When Au4InSn2Sb in I4/mmm is calculated with r2SCAN+rVV10, the average volume per atom is 22.6 Å³/atom.
We ran r2SCAN meta-GGA on K2LaSbTe3S in No. 6 and found that its average volume per atom is 35.7 Å³/atom.
We ran vdW-DF-cx on In4AlNSb4 in No. 160 and found that its average volume per atom is 30.5 Å³/atom.
When Hf2TaWCr8 in P-4m2 is calculated with HSE06 hybrid DFT, the average volume per atom is 13.7 Å³/atom.
We ran MACE-MPA-0 (machine-learned potential) on Zr8Co3Cu in No. 21 (-1% isotropic strain within the (010) plane) and found that its average volume per atom is 18.5 Å³/atom.
When SnTe2 in No. 186 (+1.5% [0001] uniaxial strain) is calculated with rev-vdW-DF2, the average volume per atom is 31.5 Å³/atom.
When CsLaPb2O6 in No. 123 is calculated with DFT (PBEsol), the average volume per atom is 15.5 Å³/atom.
When TaTiCo6 in No. 107 is calculated with GAM (remark: doubtful), the average volume per atom is 12.1 Å³/atom.
When BaSr2Ca3 in P4/mmm is calculated with r2SCAN+D3(BJ), the average volume per atom is 49.9 Å³/atom.
When cubic double perovskite ScPb2TaO6 (at p = 6 GPa) is calculated with PET-MAD-S 1.6 (machine-learned potential), the average volume per atom is 13.0 Å³/atom.
When TiFe4Ir in F-43m (-2.4% uniaxial strain along [001]) is calculated with rVV10, the average volume per atom is 12.5 Å³/atom.
When AgPS in No. 62 (at p = 1 GPa) is calculated with HSE06 hybrid DFT, the average volume per atom is 20.6 Å³/atom.
We ran r2SCAN meta-GGA on SnCd3STe3 in No. 156 and found that its average volume per atom is 34.0 Å³/atom.
Experiment gives Sc2Si2O7 (C2/m) a volume of 11.47 Å³/atom (diffraction). We ran DFT (PBEsol) on Sc2Si2O7 in P21/c and found that its average volume per atom is 11.4 Å³/atom.
We ran r2SCAN+D3(BJ)-ATM on K3Rb2AuO2Te in No. 115 and found that its average volume per atom is 30.9 Å³/atom.
We ran DFT (PBEsol) on Fe4Ir in No. 87 and found that its average volume per atom is 11.8 Å³/atom.
We ran DFT (PBEsol) on PbSn4HgSe6 in No. 10 (+2% isotropic strain within the (010) plane) and found that its average volume per atom is 26.6 Å³/atom.
When BiAsTe in No. 62 is calculated with r2SCAN meta-GGA, the average volume per atom is 31.6 Å³/atom.
When HgZn3S2Se2 in No. 160 (+1% isotropic strain within the (0001) plane) is calculated with DFT (PBEsol), the average volume per atom is 22.5 Å³/atom.
When Sc4Ge2N in I4/mmm is calculated with DFT (PBEsol), the average volume per atom is 17.9 Å³/atom.
Measurements on unstrained NbCo2 (Fd-3m) find a volume of 12.95 Å³/atom (diffraction). When NbCo2 in No. 194 (+0.8% isotropic strain within the (0001) plane) is calculated with DFT (PBEsol), the average volume per atom is 12.4 Å³/atom.
We ran PET-OMAD-S+D3(BJ) (machine-learned potential) on Cu2InAlS2Se2 in No. 1 and found that its average volume per atom is 20.3 Å³/atom.
When V7Cu in No. 139 is calculated with HSE06 hybrid DFT, the average volume per atom is 12.9 Å³/atom.
When ErAlSi2 in No. 164 is calculated with PET-OMat-S (machine-learned potential), the average volume per atom is 19.3 Å³/atom.
When RbBiS2 in No. 166 is calculated with PET-OMat-S (machine-learned potential), the average volume per atom is 29.4 Å³/atom.
We ran DFT (PBEsol) on Fr2ZnCdAs2 in No. 187 and found that its average volume per atom is 33.0 Å³/atom.
When Ga7NP3As3 in No. 160 (at p = 1.5 GPa) is calculated with MACE-MPA-0 (machine-learned potential), the average volume per atom is 20.4 Å³/atom.
We ran SevenNet-l3i5 (machine-learned potential) on BaScCuSe3 in No. 63 (+3% [100] uniaxial strain) and found that its average volume per atom is 24.8 Å³/atom.
Experimentally, SrSnO3 (Pnma) at ambient pressure has a volume of 13.07 Å³/atom (diffraction). We ran r2SCAN meta-GGA on SrSnO3 in Imma (at 5 GPa) and found that its average volume per atom is 13.0 Å³/atom.
We ran DFT (PBEsol) on YPd2Bi in No. 123 (P4/mmm-ordered, unlike-pair fraction 67%) and found that its average volume per atom is 20.1 Å³/atom.
When AgAl2AsSe2 in No. 119 is calculated with PET-OMat-S (machine-learned potential), the average volume per atom is 24.8 Å³/atom.
In experiments on unstrained B (R-3m), the volume is 7.32 Å³/atom (diffraction). We ran HSE06 hybrid DFT on alpha-B in No. 166 (+2.4% isotropic strain within the (11-20) plane) and found that its average volume per atom is 7.5 Å³/atom.